Simulation summary

1. AsGaCl6 (R-3): r2SCAN computed smallest direct gap 2.553 eV
2. ScGeBiTe4, sheet, ε_biax = +1.5% in plane: evGW0@r2SCAN (remark: doubtful: the step to a band edge, which was taken from another method's bands, may not hold here) computed smallest direct gap 1.435 eV
3. Sr2Pb4O4BrCl3 (P1), -3% biaxial strain in the (001) plane, other dimensions held: r2SCANh computed smallest direct gap 3.327 eV
4. SnBi2GeSb2Te8 (Pm, no. 6): vdW-DF2 computed smallest direct gap 0.470 eV
5. Al6AsP5 (Cm, no. 8), +2% axial strain along [001] at fixed cross-section: HSE06@PBE computed smallest direct gap 2.500 eV
6. ZrCa2O2Se2 (I4/mmm, no. 139): mBJ computed smallest direct gap 2.592 eV
7. PSe2 (C2, no. 5): HSE06+D3 computed smallest direct gap 2.388 eV
8. C6H6AlIO2 (P-1): HSE03 computed smallest direct gap 3.949 eV
9. HfZr3Se12 (Cm), +3% uniaxial strain along [010]: HSE06+D3 computed smallest direct gap 1.616 eV, energy relative to the unstrained cell 7.940 meV/atom, uniaxial stress, positive in tension 3.467 GPa
10. Ag4Zn2SnSiO8 (P1), -1.6% biaxial strain in the (100) plane: HSE06 computed smallest direct gap 1.676 eV, energy relative to the unstrained cell 2.896 meV/atom, mean in-plane stress, positive in tension -1.883 GPa
11. SrCu2O2 (I41/amd), +0.5% biaxial strain in the (110) plane: HSE06 computed smallest direct gap 3.231 eV [observed: unstrained SrCu2O2 (tetragonal, I41/amd): optical gap 3.3 eV (direct, approximate)]
12. Pt3ZrS8 (P-3m1, no. 164): PBEsol computed smallest direct gap 0.902 eV
13. orthorhombic antiperovskite Ba3GeO, strained +1.2% in shear between [001] and [100]: GW (G₀W₀@r2SCAN) computed smallest direct gap 0.677 eV [observed: Ba3GeO (Pnma): optical gap 0.58 eV (at an unstated temperature, by diffuse reflectance, on a polycrystal)]
14. CsPtO6I (P312): HSE06 computed smallest direct gap 3.607 eV
15. Al4ZnAs4Te (R3m, no. 160): HSE06 computed smallest direct gap 2.160 eV, shear modulus (Hill average) 39.36 GPa, Young's modulus (Hill average) 99.30 GPa, elastic constant C11 129.7 GPa, elastic constant C12 42.95 GPa, elastic constant C13 35.32 GPa
16. MgMoN2 (P63/mmc), +1.5% shear strain between [11-20] and [0001]: HSE06 computed smallest direct gap 2.454 eV, median energy of the optical transitions 6.259 eV, energy relative to the unstrained cell 1.251 meV/atom, shear stress 2.805 GPa
17. perovskite GaLuO3: HSE06@PBE computed smallest direct gap 5.549 eV
18. NbRb3SeTe3 (R3m, no. 160): PBEsol computed smallest direct gap 1.173 eV
19. Ta2S5 (C2/c, no. 15): HSE06 computed smallest direct gap 1.171 eV
20. BaAg2SiSe2Te2 (Fmm2): HSE06 computed smallest direct gap 1.464 eV
21. Mg6SeS2Te3 (P31m, no. 157), (0001) biaxial strain, ε = +1%: PBEsol computed smallest direct gap 1.578 eV
22. GeSe2 (I-42d), at 2 GPa: HSE06 computed smallest direct gap 2.734 eV, hole mass (harmonic mean over directions) 0.421 m_e [observed: GeSe2 (P21/c) at ambient pressure: band gap 2.5 eV (crystalline)]
23. BiCaBaBr (R-3m, no. 166), in the unit cell of BaCaSbBr: r2SCAN computed smallest direct gap 2.299 eV
24. C2H6Br2SSe (P2_1/c, no. 14), under 0.5 GPa: rev-vdW-DF2 computed smallest direct gap 2.207 eV